Compound  Space group  System  Method  Remark  Energy of formation [eV/atom]  experimental value
CaMn<sub>4</sub>Ge<sub>6</sub> (calcium manganese germanide)  I-42m, #121  -  r²SCAN  doubtful  -0.05  -
Rb<sub>2</sub>AgRhCl<sub>6</sub> (rubidium silver rhodium chloride)  P-3m1, #164  -  HSE  -  -1.34  -
TaWO<sub>4</sub> (tantalum tungsten oxide)  Cm, #8  -  rVV10  -  -2.23  -
C<sub>4</sub>GeSi<sub>4</sub>Sn  Cm, #8  -  PET-MAD-S 1.6 (machine-learned potential)  -  0.16  -
ClI<sub>2</sub>Rh  C2/m, #12  2D form, 1L  rVV10  -  -0.62  -
Cd<sub>2</sub>S<sub>2</sub>Se<sub>3</sub>TeZn<sub>4</sub>  Cm, #8  -  r²SCAN  -  -0.78  -
La<sub>5</sub>InSe<sub>4</sub> (lanthanum indium selenide)  I4/m, #87  -  r²SCAN  -  -1.92  -
ordered Ta<sub>1.5</sub>Nb<sub>0.5</sub>Ru  Amm2, #38  -  GGA-PBEsol  -  -0.25  -
CsRb3KNaAs2  P3m1  -  PET-OMat-S (machine-learned potential)  -  -0.29  -
BH<sub>4</sub>Na  P4<sub>2</sub>/nmc, #137  -  TPSS  doubtful: it includes the strain energy of another functional's geometry  -0.36  BH4Na (Fm-3m): formation enthalpy -188.6 kJ/mol (298 K)
Mg<sub>3</sub>MoN<sub>4</sub> (magnesium molybdenum nitride)  C2/m, #12  -  r²SCAN+D3(BJ)  -  -1.01  -
CdGa<sub>2</sub>N<sub>2</sub>O<sub>4</sub>Zn<sub>3</sub>  P1, #1  -  GGA-PBEsol  -  -1.11  -
intermetallic Zr<sub>5</sub>IrGa<sub>2</sub>  I4/mmm, #139  -  SevenNet-0 (machine-learned potential)  doubtful: it relaxed to a cell whose proportions differ from the given one's by over 8%  -0.47  -
Hf4Pt2NiPdGe4  Cm  -  LDA  doubtful: it includes the strain energy of another functional's geometry  -0.90  -
S<sub>4</sub>Sn<sub>2</sub>Te<sub>2</sub>Ti  Cm, #8  -  rVV10  -  -0.58  -
Cu<sub>4</sub>GaFe<sub>3</sub>S<sub>8</sub> (copper gallium iron sulfide)  C2, #5  -  GGA-PBEsol  not the ground state; doubtful: it relaxed to a cell whose proportions differ from the given one's by over 8%  -0.37  -
Ti<sub>6</sub>ZnAs<sub>2</sub> (titanium zinc arsenide)  P-62m, #189  -  SCAN+rVV10  doubtful: it includes the strain energy of another functional's geometry  -0.69  -
GeS<sub>2</sub>  Fdd2, #43  -  PET-MAD-S 1.6 (machine-learned potential)  doubtful: it relaxed to a cell whose proportions differ from the given one's by over 8%  -0.44  GeS2 (P21/c): formation enthalpy -125 kJ/mol (at 298 K, by fluorine bomb calorimetry)
Y3NiIn5  P-62m  -  vdW-DF-cx  doubtful: it includes the strain energy of another functional's geometry  -0.52  -
Ca2BiSbO6  R-3  -  MACE-MPA-0+D3(BJ) (machine-learned potential)  -  -2.32  -
Ag2ClI  I-42d  -  GGA-PBEsol  -  -0.37  -
Cd2HgS2Te  Imm2  -  optB86b-vdW  doubtful: it includes the strain energy of another functional's geometry  -0.43  -
intermetallic V<sub>2</sub>Co<sub>2</sub>Au  P4/mbm, #127  -  MACE-MPA-0 (machine-learned potential)  -  -0.08  -
Au<sub>2</sub>In<sub>2</sub>BiSb (gold indium bismuth antimonide)  P-4m2, #115  -  GGA-PBEsol  -  -0.11  -